Simulation summary

hexagonal-diamond Ge in P63/mmc, uniaxial strain ∥ [11-20]: +2.4%, transverse dimensions constant
functional: r2SCAN meta-GGA
remark: without LO-TO splitting
ω_max(Γ): 294 cm⁻¹
measured: unstrained Ge (4-layer polytype, P63/mmc): highest zone-centre phonon 299 cm⁻¹ (powder, Raman)

tetragonal lanthanum yttrium aluminum oxide (La2YAl3O9) in P4/mmm
functional: GGA-PBE
remark: without LO-TO splitting
ω_max(Γ): 791 cm⁻¹

B2 CuPd in Pm-3m, +1% isotropic strain within the (001) plane
functional: AM05
remark: without LO-TO splitting
ω_max(Γ): 230 cm⁻¹

trigonal MgZn5Se3Te3 in P3m1
functional: GGA-PBEsol
remark: without LO-TO splitting
ω_max(Γ): 281 cm⁻¹